Simulation summary

BEEF-vdW gives Mg2Ni2Al (space group Immm) a volume per atom of 15.7 Å3/atom. rSCAN gives tin selenide (SnSe) (space group No. 194) (on the lattice of SnS) a N(E) within ~0.2 eV of E_F of 0.201 states/eV per atom and an average Fermi velocity of 7.257 10⁵ m/s. r2SCAN+D3(BJ) gives C4H6O2 (space group No. 43) (at 8 GPa) a volume per atom of 6.9 Å3/atom. r2SCAN+D3(BJ) predicts that RhTeBr (space group C2/m) has a cell length a of 13.39 Å, a unit cell dimension b of 3.729 Å, a c lattice constant of 6.802 Å, a theoretical density of 6.877 g/cm3, a mean nearest-neighbour distance of 2.592 Å and a β angle of the conventional unit cell of 118.0 degrees. PBEsol predicts that Y2Ni3MnGe4 (space group No. 115) (-0.8% biaxial strain in the (001) plane) (remark: doubtful) has a spin polarization P close to the Fermi level of 14.84 % and a strain energy of 1.169 meV atom⁻¹. PET-OMat-S (machine-learned potential) gives Co7AuIn4 (space group No. 187) a softest optical mode frequency at q = 0 (negative if unstable) of -80.07 cm⁻¹. optB88-vdW predicts that Sn5STe4 (space group No. 166) (remark: doubtful: it includes the strain energy of another functional's geometry) has an E_form of -0.39 eV/atom. r2SCAN gives Na3Ba2SrAsSb2 (space group No. 38) an E_form of -1.05 eV/atom. GAM gives PbMgSe2 (space group No. 12) a calculated band gap E_g of 0.87 eV. vdW-DF-cx predicts that LaOsAl4 (space group Pmma) (+1.2% biaxial strain in the (010) plane) has a N(E) within ~0.4 eV of E_F of 0.417 states/eV per atom. MACE-MPA-0 (machine-learned potential) gives Al2BN2Sb (space group No. 156) a softest optical mode frequency at q = 0 (negative if unstable) of -184.9 cm⁻¹. HSE06 predicts that HfTa2TiO8 (space group No. 10) has a largest local magnetic moment (spin contribution) of 0.915 μ_B. QSGW gives tellurium dioxide (TeO2) (space group No. 113) a calculated minimum direct band gap of 6.309 eV. Experimentally, TeO2 (alpha-TeO2 (paratellurite), P41212) has a smallest direct gap of 3.79 eV (powder, diffuse reflectance spectroscopy). r2SCAN+D3(BJ) gives HfPt2S6 (space group C2/m) an electron effective mass m* of 0.61 m_0. HSE06 gives tantalum pentoxide (Ta2O5) (space group No. 12) an optical absorption threshold at 10 per micron of 5.222 eV, a R(589 nm) of 8.607 %, an index of refraction at 589 nm of 1.830, an extinction coefficient κ (λ = 589 nm) of 0.000, an index of refraction at 193 nm of 2.079 and an extinction coefficient κ (λ = 193 nm) of 0.580. Experiment gives Ta2O5 (phase not stated) a refractive index of 2.28 (at 400 nm). WC gives Ge6SSeTe4 (space group No. 164) (remark: doubtful: the gap is so narrow that the bands may be inverted) a m_h* (harmonic average over directions) of 0.028 m_0. r2SCAN gives Co2FeSi (space group No. 225) (remark: doubtful) a spin polarization P close to the Fermi level of 58.03 %. r2SCAN predicts that magnesium indium selenide (MgIn2Se4) (space group No. 82) has a volume per atom of 28.8 Å3/atom. PBEsol gives TiW2Mo4Al (space group No. 166) (R-3m order with 100% unlike pairs) a volume per atom of 15.2 Å3/atom. PET-OMat-S (machine-learned potential) predicts that V12Cr2SiGe (space group No. 202) has a K_0 of 194 GPa. optB88-vdW predicts that NbMo2Ni (space group No. 166) (remark: doubtful: it includes the strain energy of another functional's geometry) has an E_form of 0.26 eV/atom. PBEsol gives HgZn4S3Se2 (space group No. 44) a calculated minimum direct band gap of 0.925 eV. r2SCAN gives phi-AgIn2 (space group I4/mcm) (+1.5% uniaxial strain along [001]) (remark: doubtful: the k-mesh, or the interpolation on it, may be too coarse) a cell length a of 6.825 Å, a c lattice constant of 5.821 Å and a distance from silver to the closest atom in its first coordination shell of 2.911 Å. In experiments on unstrained AgIn2 (CuAl2 type, I4/mcm), a = 6.883, c = 5.615 Å. r2SCAN gives Cu2ZrSe2Te (space group No. 44) an E_form of -0.60 eV/atom.